TaScSr2O6 [P4/mmm], +0.5% [001] uniaxial strain by r²SCAN -> mean transverse strain -0.087 %
Li2O [Pnma], +3% biaxial strain in the (100) plane by AM05 -> hole mass (harmonic mean over directions) 1.536 m_e
Cd2Cu2PAs [P-6m2] by LDA -> density of states within about 0.2 eV of the Fermi level 0.270 states/eV per atom
C5H8NO3PS [P2_1/c] by LDA (remark: doubtful) -> electron effective mass 8.22 electron masses
inverse Heusler CoFe2Si by r²SCAN -> elastic constant C12 174.0 GPa, elastic constant C44 163.5 GPa, largest spin moment on one atom 2.825 μB, Poisson's ratio (Hill average) 0.279, longitudinal speed of sound in a polycrystal 6.910 km/s, transverse speed of sound in a polycrystal 3.824 km/s
NiYS3 [Pnma] by BEEF-vdW -> density of states within about 0.4 eV of the Fermi level 0.446 states/eV per atom
BiScCa2O6 [R-3] by PBEsol -> hole mass (harmonic mean over directions) 1.397 m_e
Ga5N2P2As [Imm2], +2% strain along [010], no Poisson relaxation by GW (G0W0@r2SCAN) -> computed band gap 1.32 eV
VNb2S2Se4 [P3m1] by mBEEF (remark: doubtful: it includes the strain energy of another functional's geometry) -> formation energy -0.81 eV per atom
Fe2Ba2OSe2F2 [I4/mmm] by LDA -> magnetic moment 0.87 μB per atom
C9H8BrNO [P-1] by r2SCAN+D3(BJ) -> volume 10.0 Å³ per atom; vs experiment: volume = 10.67 Å³/atom (298 K, diffraction)
CsRbAg6Te4 [C2/m], -0.8% uniaxial strain along [001] by HSE06 -> electron effective mass 0.73 electron masses
HfSnMgO4 [Imma] by HSE06 (remark: doubtful: it includes the strain energy of another functional's geometry) -> formation energy -2.58 eV per atom
BiPbRb [P6_3mc], same cell size and shape as RbSnBi by B3PW91 -> computed band gap 0.68 eV
AlGa2AsN2 [C222_1] by LDA (remark: doubtful: it includes the strain energy of another functional's geometry) -> formation energy -0.53 eV per atom
AlCo2Hf [P4/mmm] by r²SCAN -> computed band gap 0.00 eV
CuHfSiAs [P4/nmm], +1.5% [001]/[100] shear strain by HSE06 -> density of states within about 0.2 eV of the Fermi level 0.102 states/eV per atom
Al2Mo5C2N [R-3m] by OFR2 (remark: doubtful: it includes the strain energy of another functional's geometry) -> formation energy -0.16 eV per atom
In2PbO4 [Fd-3m] by PBEsol -> shear modulus (Hill average) 25.26 GPa, Young's modulus (Hill average) 71.07 GPa, elastic constant C11 158.1 GPa, elastic constant C12 112.0 GPa, elastic constant C44 26.84 GPa
CrMnWReTa4 [Pmm2] by r²SCAN -> volume 15.5 Å³ per atom
AlMn3Cr2 [P4/mmm], external pressure of 10 GPa by PBEsol -> volume 10.7 Å³ per atom
Ag2InSb [P4/mmm] by HSE06 -> computed band gap 0.00 eV
zinc-blende GaSb [F-43m] by optB88-vdW -> volume 29.8 Å³ per atom
SnTi3 [Pm-3m] by OFR2 -> formation energy -0.29 eV per atom